First-principles data

According to DFT (LDA), orthorhombic ZnZrO3 (Pnma) has a theoretical smallest direct gap of 3.067 eV.
According to PBEsol+SOC, rhombohedral Zr2Cu3Si (R-3m) (remark: doubtful: a missing or small moment may come from starting with too little spin, or none) has a DOS within ~0.2 eV of EF of 1.321 states/eV per atom and a largest atomic spin magnetic moment of 0.000 μB.
According to DFT-r2SCAN, orthorhombic In4AsSb3 (Pmm2) (+2% biaxial strain parallel to (001)) (remark: doubtful: differences from other cells or methods may come from unequal k-meshes, smearings or other settings) has a wavenumber of the lowest-lying optical phonon at the Brillouin zone centre (negative if imaginary) of 41.52 cm^-1.
At the PET-OMAD-S (machine-learned potential) level, FeAsS (P21/c) (at 1.5 GPa) shows a V/N of 13.8 Å³ per atom. Experiment gives FeAsS (P21/c) at ambient pressure a volume of 14.62 Å³/atom (diffraction).
At the PBEsol+SOC level, cubic CoPdNi4 (F-43m) shows a DOS within ~0.2 eV of EF of 1.601 states/eV per atom, a largest atomic spin magnetic moment of 1.974 μB and a maximum absolute local orbital moment of 0.121 μB.
According to DFT-PBEsol, orthorhombic Cs3RbH4Po4 (Imm2) has a ΔHf of -0.50 eV/atom.
According to DFT-PBEsol, rhombohedral Pb3CdSe2Te2 (R3m) (remark: without LO-TO splitting) has a highest optical phonon frequency at Γ of 140 cm^-1.
According to HISS+SOC, tetragonal Ba2HfS4 (I4/mmm) has a theoretical band gap Eg of 2.04 eV.
According to Stillinger-Weber (force field), rhombohedral Zn2STe (R3m) (+1% biaxial strain parallel to (10-10)) has a V/N of 24.6 Å³ per atom.
According to PBEsol+DMFT, orthorhombic Pd3Cd (Pmm2) has a largest paramagnetic-state d-shell local moment at long times of 0.043 μB, a largest instantaneous d-shell magnetic moment of 0.616 μB and a mass enhancement factor of 1.029.
According to MACE-MPA-0 (machine-learned potential), MoAu5 (P2/m) has a highest Gamma-point phonon wavenumber of the calculated cell of 148.7 cm^-1.
According to DFT-r2SCAN, trigonal LaCuS2 (P3m1) (P = 2 GPa) has a volume change of -2.755 %.
At the HSE06+BSE level, COSe (R3m) (on the lattice of COS) shows a lowest direct exciton binding energy of 3.089 eV and a lowest bright exciton energy of 4.245 eV.
According to r²SCAN+rVV10, trigonal Mo3S2Se4 (P-3m1) (remark: without LO-TO splitting) has a highest optical phonon frequency at Γ of 392 cm^-1.
According to SevenNet-0 (machine-learned potential), tetragonal Ag2ZnTiS4 (I-4) has a ΔHf of -0.68 eV/atom.
According to DFT-HSE06, rhombohedral Nb3W3AlSn (R3) (remark: without LO-TO splitting) has a highest optical phonon frequency at Γ of 307 cm^-1.
According to DFT-r2SCAN, rhombohedral Ba2AgCu (R3m) (-1% biaxial strain parallel to (11-20)) has a V/N of 38.5 Å³ per atom.
According to vdW-DF3-opt1, K2InH5 (P4/mmm) has a CBM effective mass of 0.40 m_0.
According to DFT-r2SCAN, tetragonal SrCu2O2 (I4_1/amd) (remark: without LO-TO splitting) has a highest optical phonon frequency at Γ of 609 cm^-1.
According to MACE-MPA-0 (machine-learned potential), monoclinic Lu2Hf2O7 (C2/m) has a wavenumber of the lowest-lying optical phonon at the Brillouin zone centre (negative if imaginary) of 67.35 cm^-1.
At the DFT-PBEsol level, rhombohedral Ta3Mn2 (R-3m) shows a V/N of 14.7 Å³ per atom.
According to DFT-PBEsol, monoclinic CdN6 (C2) has a highest Gamma-point phonon wavenumber of the calculated cell of 2169 cm^-1.
At the PET-OMat-S (machine-learned potential) level, tetragonal Rb2KTeH (P4/mmm) (remark: without LO-TO splitting) shows a highest optical phonon frequency at Γ of 626 cm^-1.
According to HISS, trigonal Sn2SiS2Se4 (P3m1) (P = 3 GPa) has a theoretical band gap Eg of 1.10 eV.